{"compound": "tetragonal trilead tetraoxide", "method": "HSE06", "theoretical band gap Eg [eV]": 2.07, "expt.": "band gap 2.14 eV (red lead)"}
{"compound": "HfTiSi2", "space_group": "P21/m", "system": "(010) surface, 3.7 Å film", "method": "PBE", "remark": "doubtful: it includes the strain energy of another functional's geometry", "surface energy γ [J/m^2]": 1.94}
{"compound": "trigonal Ni2PS6Sb", "space_group": "P31m", "system": "Cu-for-Ni substitution, 16.7% Cu", "method": "rev-vdW-DF2", "remark": "doubtful: the moment doesn't fit the electron count, so bands are partly filled on this k-mesh", "net μ_spin per cell [Bohr magnetons]": 2.851, "maximum local spin moment [Bohr magnetons]": 0.472}
{"compound": "cubic ordered ZnSe0.25S0.75", "space_group": "P-43m", "system": "Ga-for-Zn substitution, 1 in 16", "method": "PBEsol", "ΔE_sub [eV]": 1.53}
{"compound": "trigonal ordered Sn0.125Ge0.25Si0.625", "space_group": "P3m1", "system": "Sb-for-Ge substitution (next to 1 Ge and 3 Si), 1 in 8", "method": "r2SCAN", "ΔE_sub [eV]": 0.88}
{"compound": "trigonal Mg2S3SeZn2", "space_group": "P3m1", "system": "neutral Se-site vacancy, 32-atom cell", "method": "PBEsol", "mean radial displacement of the defect's first coordination shell (positive outward) [Å]": -0.225, "maximum host-atom displacement Δr_max [Å]": 0.627}
{"compound": "cubic cadmium(II) selenide(110) surface", "space_group": "F-43m", "system": "4.3 Å film", "method": "LDA", "theoretical band gap Eg [eV]": 2.03, "expt.": "bulk CdSe (sphalerite, F-43m): band gap 1.7 eV (300 K, direct)"}
{"compound": "4H-germanium", "method": "PET-MAD-S 1.6 (machine-learned potential)", "mean atomic volume [Å^3/atom]": 23.0, "expt.": "Ge (Fd-3m): volume 22.63 Å³/atom (298 K, diffraction)"}
{"compound": "Cd3Nb", "system": "(111)-oriented film, about 12 Å thick, with Zn for the outermost Cd", "method": "PBEsol", "theoretical band gap Eg [eV]": 0.00}
{"compound": "beta-Sn", "space_group": "I41/amd", "system": "(100) surface, 8.7 Å film", "method": "PBEsol", "WF [eV]": 4.23, "expt.": "work function 4.4 eV ((100) face)"}
{"compound": "ScGaN2", "space_group": "P3m1", "system": "(11-20) surface, 5.0 Å film", "method": "HSE06", "conduction band minimum below the vacuum level [eV]": 2.46}
{"compound": "zinc-blende aluminium antimonide(110) surface", "system": "4.4 Å film", "method": "r2SCAN", "surface energy γ [J/m^2]": 0.54}
{"compound": "SnSiO4", "space_group": "Cmmm", "system": "(010) surface, 6.4 Å film", "method": "PBE", "remark": "doubtful: it includes the strain energy of another functional's geometry", "surface energy γ [J/m^2]": 0.85}
{"compound": "wurtzite mercury(II) telluride", "space_group": "P63mc", "system": "neutral Hg-site vacancy, 36-atom cell, Hg-rich", "method": "PBEsol", "energy of formation [eV]": 1.44}
{"compound": "monoclinic Bi2Sb2Se3Te3", "space_group": "Pm", "method": "PET-OMAD-S+D3(BJ) (machine-learned potential)", "bulk modulus B [GPa]": 46}
{"compound": "InAl2N3", "space_group": "Cm", "method": "PET-OMAD-S+D3(BJ) (machine-learned potential)", "ΔEf [eV atom⁻¹]": -1.02}